Simulation summary

Crystal & Space group & System & experiment & Functional & Remark & Calculated band gap [eV] \\
\hline
Li6CoCl8 & #225 & (111) plane strained biaxially by -0.8% & - & DFT-LDA & - & 0.00 \\
ordered Hg0.25Zn0.75S & #156 & - & - & HSE06@PBE & - & 1.92 \\
Si6Ge5Sn & #156 & under uniaxial strain of -2% in the [0001] direction & - & rev-vdW-DF2 & - & 0.00 \\
CuAu-ordered Ga0.5Al0.5N & #115 & (001) biaxial strain, ε_∥ = +2%, ε_⊥ = 0 & - & HSE06@PBE & - & 3.63 \\
LaScTa2O8 & #3 & at the lattice parameters of YScTa2O8 & - & GGA-PBEsol & - & 3.94 \\
Ge2CO6 & #21 & at the lattice parameters of Si2CO6 & - & r2SCAN+D3(BJ) & - & 4.80 \\
Si2GeSn & P3m1 & -2.25% uniaxial strain along [1-100] & - & r²SCAN & - & 0.00 \\
GaAl2N3 & #156 & P3m1-type order, 17% pairs of dissimilar atoms & GaAl2N3 (alloy, P63mc): band gap 4.87 eV (film, optical transmittance and reflectance) & HSE06@PBE & - & 4.47 \\
ordered CdS0.8Se0.2 & #8 & - & - & HSE06@PBE & - & 1.74 \\
cubic perovskite BaZrO3 & - & ε = +1% along [111], all other strain components zero & unstrained BaZrO3 (perovskite, Pm-3m): band gap 5.0 eV (powder, optical spectroscopy) & PW91 & - & 3.10 \\
CaCdCo4O8 & #216 & (001) plane strained biaxially by +1% & - & PW91 & - & 0.69 \\
InGaAl2N4 & #156 & - & - & GGA-PBE & - & 1.04 \\
SnBiSbTe4 & - & nanosheet, in-plane strain: +1%, biaxial & - & HSE06@PBE & - & 0.84 \\
ordered In2S2.5Se0.5 & #5 & - & - & GW (G0W0@PBE) & doubtful: the step to a band edge, which was taken from another method's bands, may not hold here & 0.43 \\
VTiTaC3 & #107 & (001) plane strained biaxially by +0.8% & - & r²SCAN & - & 0.00 \\
ordered Si3.5Ge0.5C3 & #44 & - & - & GGA-PBE & - & 0.00 \\